DFT results

BaY2ZnO5 [Pnma] by r²SCAN+rVV10 → volume 14 Å³/atom; vs expt.: volume = 13.81 Å³/atom (diffraction)
Sr2ZnS3 [Pnma] by r²SCAN → volume 24 Å³/atom
La2Be2O5 [C2/c] by GGA-PBEsol → volume 11 Å³/atom
TiTaN3 [Pnma] by HSE → volume 10 Å³/atom
Ag3SbS4 [Pmn21] by HSEsol → volume 23 Å³/atom
Tl24Zn7SnCl40 [I-4m2] by HSEsol → volume 28 Å³/atom
Rb4Au6Se3S2 [P-62c] by r²SCAN+rVV10 → volume 29 Å³/atom
Rh2Ge [Pnma] by OFR2 → volume 14 Å³/atom; vs expt.: volume = 13.73 Å³/atom (diffraction)
ZnAlAsTe [R3m] by r²SCAN+rVV10 → volume 25 Å³/atom
CeNiPtGe2 [P21/m] by r²SCAN → volume 18 Å³/atom
lanthanum dysprosium oxide [Pnma] by r²SCAN → volume 15 Å³/atom
Mg7CoMo16O32 [I-42m] by r²SCAN+U → volume 12 Å³/atom
Sr3AgSn2 [Pnma] by r²SCAN → volume 34 Å³/atom
TbTaO4 [C2/c] by r²SCAN → volume 12 Å³/atom
Cu16Mg7TiSn8Te32 [I-42m] by r²SCAN+rVV10 → volume 30 Å³/atom
AgCdInPo3 [Cm] by r²SCAN → volume 38 Å³/atom